First-principles data

* Cs2AgBiCl6 double perovskite (Fm-3m): DD-RSH-CAM with spin-orbit coupling computed DD-RSH-CAM direct–fundamental gap difference Eg,dir − Eg 0.52 eV
* AgHg2GaSe4 (I-42m, #121), (001) facet: r2SCAN VBM depth below vacuum 5.5 eV
* Cu2ZnSiTe4 (I-4), temperature: 600, bands: hse06, doping: 19: Boltzmann transport at a constant relaxation time (r2SCAN's bands fitted to HSE06's, with spin-orbit coupling) p-type Seebeck coefficient S (10¹⁹ cm⁻³, 600 K, CRTA) 347 uV/K, conductivity mass of holes (p = 10¹⁹ cm⁻³, T = 600 K) 0.49 m_e, Nv*K* for 10¹⁹ holes/cm³ at T = 600 K 1.8, maximum p-type power factor at 600 K (τ = 10 fs) 17.1 μW/(cm K²), peak thermoelectric power factor (PF) for holes along the most favourable axis at 600 K with a constant relaxation time of 10 fs 17.3 μW/(cm K²), ratio of the maximum p-type power factor along the best axis to the worst-axis power factor at the same carrier concentration and 600 K 1.0
* C15 HfW2: r2SCAN mean atomic volume 18 Å³ per atom; vs observed: volume = 18.08 Å³/atom (diffraction)